| crystal | symmetry | case | experiment | theory | remark | result |
|---|---|---|---|---|---|---|
| U4Ir4TlIn | P4/m | +2.25% biaxial strain in the (001) plane, other dimensions held | - | DFT-r2SCAN | - | magnetic moment 0.81 μB per atom |
| trigonal SrRuTeO6 | P-31c | - | - | DFT-r2SCAN | - | E_form -1.77 eV/atom |
| monoclinic NpCuSe2 | P21/c | - | - | DFT (LDA) | - | magnetic moment 1.00 μB per atom |
| trigonal AgCu8 | P-31m | -0.5% strain applied along the [1-100] axis | - | WC | doubtful: the k-mesh, or the interpolation on it, may be too coarse | D(E) averaged from about 0.2 eV below to about 0.2 eV above EF 0.254 states/eV per atom |
| triclinic C8H6O4 | P-1 | pressurized to 4 GPa | C8H6O4 (P-1) at ambient pressure: volume = 9.85 Å³/atom (298 K, diffraction) | HSE06+D3(BJ) | - | atomic volume 8.0 Å³ per atom |
| monoclinic ordered Ba0.5Sr0.5PbSe2 | P2/m | - | - | TASK | - | effective mass of electrons 0.31 m_e |
| gamma-iron disilicide | - | biaxial ε∥ = +1%, (111) plane | unstrained FeSi2 (P4/mmm): volume = 12.88 Å³/atom (diffraction) | vdW-DF-cx | - | atomic volume 13.1 Å³ per atom |
| Y2CoPdC | P4/mmm | -1% biaxial strain in the (001) plane | - | DFT-r2SCAN | - | D(E) averaged from about 0.2 eV below to about 0.2 eV above EF 0.452 states/eV per atom; E(ε) − E(0) 3.199 meV/atom; average of the two in-plane principal stresses (tension taken as positive) -2.790 GPa |
| tetragonal NbNi8 | I4/mmm | - | - | SevenNet-l3i5 (machine-learned potential) | - | E_form -0.14 eV/atom |
| TaAlW2Mo2 | I4/mmm | - | - | DFT (LDA) | - | atomic volume 15.4 Å³ per atom |
| hexagonal Rn | P63/mmc | - | - | PET-MAD-S 1.6+D3(BJ) (machine-learned potential) | - | C44 1.33 GPa; polycrystalline Poisson's ratio ν (Hill average) 0.377 |
| trigonal Al6Se5S | P3m1 | - | - | HSE06+D3(BJ) | - | theoretical direct band gap 3.021 eV |
| orthorhombic Co2Pt2NiAl5 | Amm2 | +1.2% strain applied along the [010] axis | - | DFT-PBEsol | - | unit-cell parameter a 2.882 angstrom; b-axis lattice constant 4.202 angstrom; unit cell dimension c 20.97 angstrom; calculated density 9.176 g cm⁻³; ⟨dNN⟩ 2.468 angstrom; smallest first-neighbour distance of platinum 2.550 angstrom |
| orthorhombic Ru4PtCu3Al8 | Amm2 | - | - | optPBE-vdW | - | D(E) averaged from about 0.4 eV below to about 0.4 eV above EF 0.324 states/eV per atom |
| Ag2CdHfSSe3 | Amm2 | - | - | DFT-PBEsol | - | hole effective mass (harmonic mean over directions) 0.384 m_e |
| trigonal ordered PtS0.2Se1.6Te0.2 | P3m1 | +2% biaxial strain in (0001), no Poisson relaxation | - | r2SCAN+D3(BJ) | - | ⟨dNN⟩ 2.538 angstrom; smallest first-neighbour distance of tellurium 2.631 angstrom; maximum distance from Te to its first-shell neighbors 2.631 angstrom |
| rhombohedral Rh2NiAl4 | R-3m | - | - | DFT-r2SCAN | - | D(E) averaged from about 0.2 eV below to about 0.2 eV above EF 0.277 states/eV per atom |
| BaAu | Pnma | - | volume = 32.83 Å³/atom (diffraction) | DFT-r2SCAN | - | atomic volume 33.4 Å³ per atom |
| tetragonal ZrMnRh2 | P4/mmm | - | - | DFT-r2SCAN | - | E_form -0.78 eV/atom |
| VMo2Se2Te4 | P3m1 | - | - | r2SCAN+rVV10 | - | atomic volume 24.8 Å³ per atom |
| monoclinic ordered SrMgSi0.5Ge0.5 | P21/m | - | - | PET-OMAD-S (machine-learned potential) | - | bulk modulus K 41 GPa |
| trigonal MoSn2SSe5 | P3m1 | - | - | DFT-HSE06 | - | theoretical E_gap 0.00 eV |
| triclinic ordered Pd5Se0.5S3.5 | P1 | -2% strain applied along the [010] axis | - | DFT-HSE06 | - | D(E) averaged from about 0.4 eV below to about 0.4 eV above EF 0.319 states/eV per atom |
| triclinic C11H20N2Te3 | P1 | - | - | M06-2X | - | theoretical E_gap 4.21 eV |
| WCo7 | Fm-3m | - | - | BEEF-vdW | - | E_form 0.08 eV/atom |
| La4PdAg3 | Pmm2 | - | - | vdW-DF2 | - | D(E) averaged from about 0.2 eV below to about 0.2 eV above EF 1.055 states/eV per atom |
| tetragonal BaMgSbH | P4/nmm | - | - | DFT-PBEsol | - | Debye temperature ΘD from the average sound velocity 253.6 K |
| hexagonal ScIn3C3 | P63/mmc | - | - | DFT-r2SCAN | - | atomic volume 15.5 Å³ per atom |
| triclinic AlGaSSe2 | P1 | - | - | DFT-HSE06 | - | atomic volume 27.5 Å³ per atom |
| Pd5Ga | Pmmn | - | - | revTPSS | doubtful: it includes the strain energy of another functional's geometry | E_form -0.35 eV/atom |
| CoNi4 | I4/m | +3% shear strain between [110] and [001] | - | DFT-PBEsol | - | ⟨dNN⟩ 2.409 angstrom; smallest first-neighbour distance of cobalt 2.412 angstrom; maximum distance from Co to its first-shell neighbors 2.478 angstrom |
| orthorhombic PbCd2SnS4 | Pmmm | - | - | DFT (LDA) | doubtful: it includes the strain energy of another functional's geometry | E_form -0.53 eV/atom |